Computed values

BAlP$_{2}$ [P-4m2] / DFT-PBEsol (remark: without LO-TO splitting) / highest-frequency Γ mode without LO–TO splitting: 694 cm⁻¹
Zr2Ag [I4/mmm], +1.5% biaxial strain in the (001) plane / DFT-PBEsol (remark: without LO-TO splitting) / highest-frequency Γ mode without LO–TO splitting: 203 cm⁻¹
GaBAs$_{2}$ [P-4m2] / DFT-PBEsol (remark: without LO-TO splitting) / highest-frequency Γ mode without LO–TO splitting: 607 cm⁻¹
rock salt lead telluride [Fm-3m] / DFT-PBEsol (remark: without LO-TO splitting) / highest-frequency Γ mode without LO–TO splitting: 45 cm⁻¹ [experimental value: highest zone-centre phonon = 31.7 cm⁻¹ (a transverse optical mode, at 300 K)]
Mo3Ag [Pm-3n] / MACE-MPA-0 (machine-learned potential) (remark: without LO-TO splitting) / highest-frequency Γ mode without LO–TO splitting: 180 cm⁻¹
InGaAlN$_{3}$ [P3m1] / PET-MAD-S 1.6+D3(BJ) (machine-learned potential) (remark: without LO-TO splitting) / highest-frequency Γ mode without LO–TO splitting: 773 cm⁻¹
SrBi$_{2}$O$_{6}$ [P-31m] / DFT-PBEsol (remark: without LO-TO splitting) / highest-frequency Γ mode without LO–TO splitting: 559 cm⁻¹
LuZnSn [F-43m], on the lattice of LuAuSn / DFT-PBEsol (remark: without LO-TO splitting) / highest-frequency Γ mode without LO–TO splitting: 163 cm⁻¹
antifluorite rubidium sulfide, at 4 GPa / DFT (LDA) (remark: without LO-TO splitting) / highest-frequency Γ mode without LO–TO splitting: 208 cm⁻¹
TaMoN [P4/nmm] / PET-OMAD-S (machine-learned potential) (remark: without LO-TO splitting) / highest-frequency Γ mode without LO–TO splitting: 616 cm⁻¹
AlB2-type zirconium diboride [P6/mmm] / PET-OMat-S (machine-learned potential) (remark: without LO-TO splitting) / highest-frequency Γ mode without LO–TO splitting: 749 cm⁻¹
Al$_{2}$NP [R-3m] / PET-OMAD-S (machine-learned potential) (remark: without LO-TO splitting) / highest-frequency Γ mode without LO–TO splitting: 494 cm⁻¹
fluorite-type AuIn$_{2}$, +3% biaxial strain in the (111) plane, other dimensions held / PET-MAD-S 1.6 (machine-learned potential) (remark: without LO-TO splitting) / highest-frequency Γ mode without LO–TO splitting: 102 cm⁻¹
TiMoN [P3m1] / DFT-PBEsol (remark: without LO-TO splitting) / highest-frequency Γ mode without LO–TO splitting: 601 cm⁻¹
ScIrSi$_{3}$ [I4mm] / DFT-PBEsol (remark: without LO-TO splitting) / highest-frequency Γ mode without LO–TO splitting: 460 cm⁻¹
rutile SnO2 [P42/mnm], -3% biaxial strain in the (001) plane, other dimensions held / rigid-ion Morse (force field) (remark: without LO-TO splitting) / highest-frequency Γ mode without LO–TO splitting: 951 cm⁻¹ [experimental value: unstrained SnO2 (rutile, P42/mnm): highest zone-centre phonon = 782 cm⁻¹ (single crystal, B2g)]